First-principles data

We ran r2SCAN on the (001) face of Nb2 Ta1 W8 [C2/m] (13.7 Å thick film) and found that its mean NN distance is 2.699 Å, its distance between the top and bottom atomic planes of the slab is 12.73 Å and its minimum distance between any two atoms is 2.565 Å. When the (10-10) face of Al3 Rh1 Sc3 Sn2 [P-62m] (12.0 Å thick film) is calculated with SevenNet-0 (machine-learned potential), the surface formation energy is 1.0 J/m^2. When Co4 Ir3 [P-1] is calculated with MACE-MPA-0 (machine-learned potential), the softest optical mode frequency at q = 0 (negative if unstable) is 85.18 cm^-1. We ran PBEsol on the (001) face of RbMnO4 (rubidium permanganate) [Pnma] (3.8 Å thick film) and found that its ionization potential is 7.3 eV. When N2 O1 Ta1 Y1 [Pnma] is calculated with HSE06, the lattice constant a is 5.683 Å, the b-axis lattice constant is 7.792 Å, the cell length c is 5.494 Å, the theoretical density is 8.569 g/cm3, the mean NN distance is 2.101 Å and the minimum distance between any two atoms is 2.046 Å. We ran r2SCAN on the (11-20) surface of GaPbIO6 [P312] (10.3 Å film) and found that its calculated E_g^dir is 2.479 eV. When Nb5Pd2 [I4/mmm] is calculated with PET-OMat-S (machine-learned potential), the K_0 is 173 GPa. When Ta4VC4 [I4/m] is calculated with r2SCAN, the atomic volume is 12 Å3/atom. We ran PBEsol on the neutral oxygen interstitial (O_i) in In2 Ti9 Zn1 [P4/mmm] (supercell of 24 atoms) and found that its density of states within about 0.4 eV of the Fermi energy is 1.136 states/eV per atom. We ran HSE06 on a (010)-oriented slab of Fe2P2O7 (iron(II) pyrophosphate) (about 12 Å thick, with cobalt in place of the outermost iron) and found that its net spin moment is 0.7 Bohr magnetons per atom. We ran PBEsol on Bi1 In1 Sn1 [P3m1] and found that its atomic volume is 28 Å3/atom. When the (11-20) surface of CrAlF6 [R-3] (7.4 Å film) is calculated with PBEsol, the ionization potential is 7.5 eV. We ran PBEsol on the (110) face of Pd1 Rh1 Y2 [Fm-3m] (7.3 Å thick film) (remark: doubtful) and found that its density of states within about 0.2 eV of the Fermi energy is 0.729 states/eV per atom. We ran LDA on a neutral yttrium interstitial (Y_i) in Pd2 Si1 Y1 [P6_3/mmc] (supercell of 32 atoms) and found that its density of states within about 0.4 eV of the Fermi energy is 0.533 states/eV per atom. When ordered Zr1.75Ti0.25Co [C2/m] (pair in the close arrangement) is calculated with r2SCAN+SOC, the density of states within about 0.4 eV of the Fermi energy is 1.054 states/eV per atom. When a (010) film of CdGeN2 (about 14 Å thick (on the ordered crystal's own axes), with Mg for the outermost Cd) is calculated with vdW-DF3-opt2, the ionization potential is 5.7 eV. We ran HSEsol on the (001) face of Ni1 S4 V2 [C2/m] (10.4 Å thick film) (remark: doubtful: it includes the strain energy of another functional's geometry) and found that its surface formation energy is 2.0 J/m^2. When Ge substituting for Al (site 2 of 2) in Sc12InAl3 [P4/mmm] (1 in 6) is calculated with HSE06, the density of states within about 0.4 eV of the Fermi energy is 1.132 states/eV per atom. When Sc5Ru4Au [P4/mmm] is calculated with HSE12, the calculated energy band gap is 0.0 eV. We ran WC on a barium substitutional on strontium (Ba_Sr) in Rh3 Sn1 Sr2 [R-3m] (1 in every 8 substituted) and found that its density of states within about 0.4 eV of the Fermi energy is 0.659 states/eV per atom. When Br1 Po1 Rh1 [C2/m] is calculated with HSE06+D3, the calculated energy band gap is 1.3 eV. When an arsenic substitutional on sulfur (As_S) (next to 3 Pt) in Pt1 S2 Se4 Sn2 [P3m1] (1 in every 8 substituted) is calculated with vdW-DF2, the calculated energy gap between occupied and unoccupied states is 0.000 eV. When In3Ga3P2SbAs3 [P1] is calculated with HSE06, the calculated energy band gap is 0.7 eV. When Al2 Ni1 Sr1 [R3m] is calculated with MS-PBEl, the density of states within about 0.4 eV of the Fermi energy is 0.561 states/eV per atom. We ran LDA on Al2 Cu2 S1 Se2 Te1 [P1] and found that its calculated energy band gap is 0.9 eV. When La substituting for Y (3-fold site) in Y5Ir2Sb [I4/mcm] (10% La) is calculated with r2SCAN, the lattice constant a is 7.815 Å, the cell length c is 13.49 Å, the average of the 3 shortest interatomic distances from the doping site is 2.961 Å and the volumetric strain based on volume per atom is 1.526 %. We ran PBEsol on the neutral nickel vacancy (V_Ni) in Ge2 Mn1 Ni1 Sr1 [I-4m2] (relative to the pure elements, supercell of 25 atoms) and found that its E_f is 1.4 eV. When Ca2Ni2GaC [Immm] is calculated with PBEsol, the Debye temperature from elastic constants is 377.4 K. We ran PBEsol on As1 Cd4 I1 Se2 [I-42m] and found that its softest optical mode frequency at q = 0 (negative if unstable) is 34.98 cm^-1. We ran r2SCAN on the (001) face of Ir1 P1 Sb1 [P2_1/c] (5.8 Å thick film) and found that its mean NN distance is 2.360 Å, its distance between the top and bottom atomic planes of the slab is 4.028 Å and its minimum distance between any two atoms is 2.233 Å. When undoped ScNbO4 (monoclinic wolframite-type, P2/c) is measured, the band gap is 4.8 eV (powder, UV-vis diffuse reflectance). We ran HSE06 on a selenium substitutional on oxygen (Se_O) (next to 1 Nb and 2 Sc) in monoclinic wolframite scandium orthoniobate (1 in every 16 substituted) and found that its calculated maximum gap around the Fermi energy is 3.502 eV and its calculated energy gap between occupied and unoccupied states is 3.502 eV. When the (10-10) face of Ca2 Mg1 S3 [P-3m1] (10.1 Å thick film) is calculated with r2SCAN+rVV10, the conduction band minimum below the vacuum level is 3.2 eV.